Computed values

## Na2Sr2CS [P-6, no. 174], ε_[0001] = +1.5%, uniaxial
SevenNet-l3i5+D3(BJ) (machine-learned potential) results
atomic volume: 21.2 Å3/atom

## Ta3Nb3Pb2 [R32, no. 155], -1.2% (0001) biaxial strain
PBEsol results
DOS near EF (about ±0.2 eV): 1.277 states/eV per atom

## CuGaC2O6 [R-3, no. 148]
PBEsol results
remark: doubtful
orientationally averaged effective hole mass (harmonic average): 4.654 m₀

## rock-salt InN, under biaxial strain of +2.4% in the (001) plane, other dimensions fixed
r²SCAN results
remark: doubtful: the gap is so narrow that the bands may be crossed or inverted
calculated minimum direct band gap: 0.889 eV
experimental value: unstrained InN (P63mc): band gap = 0.7 eV (photoluminescence)

## Pt5Co3Al8 [Pmmm, no. 47]
PBE results
DOS near EF (about ±0.4 eV): 0.434 states/eV per atom
degree of spin polarisation around EF: -4.49 %
highest spin magnetic moment among all atomic sites: 0.860 Bohr magnetons

## WZ InAs
PBEsol results
remark: doubtful
Hill-averaged shear modulus GH: 24.44 GPa
Young's modulus (Voigt–Reuss–Hill average): 64.10 GPa
elastic tensor component C11: 90.99 GPa
elastic tensor component C12: 46.19 GPa
elastic tensor component C13: 31.32 GPa
elastic tensor component C33: 110.7 GPa
experimental value: InAs (F-43m): shear modulus = 29.5 GPa (isotropic average of measured elastic constants), Young's modulus = 76 GPa (polycrystal)

## BaSnZr2O6 [Pmm2], -1% biaxial strain in the (001) plane
r²SCAN results
calculated minimum direct band gap: 3.351 eV

## ZnSiN2 [R3m, no. 160], pressurized to 10 GPa
PBE+D3(BJ) results
orientationally averaged effective hole mass (harmonic average): 0.666 m₀

## Ta2NbCN2 [Pm, no. 6]
MS2 results
calculated band gap: 0.00 eV

## SnGeBi2Te5 [R3m, no. 160]
rev-vdW-DF2 results
atomic volume: 33.2 Å3/atom

## NbSi6C7 [R3m, no. 160], with the lattice vectors of GeSi6C7
r²SCAN+rVV10 results
DOS near EF (about ±0.4 eV): 0.152 states/eV per atom

## SnCd6SeTe6 [Cm]
PBEsol results
remark: doubtful: it includes the strain energy of another functional's geometry
heat of formation: -0.27 eV/atom

## Sn3SO6 [Cmcm, no. 63]
LDA results
CBM effective mass: 0.72 m₀

## half-Heusler ZrCoBi
GW (G0W0 from PBE) results
calculated band gap: 1.21 eV

## SnMoS4 [P-6m2, no. 187], -0.75% (0001) biaxial strain
PBEsol0 results
calculated band gap: 1.34 eV

## PdCo [P-3m1, no. 164]
PET-OMat-S (machine-learned potential) results
atomic volume: 13.3 Å3/atom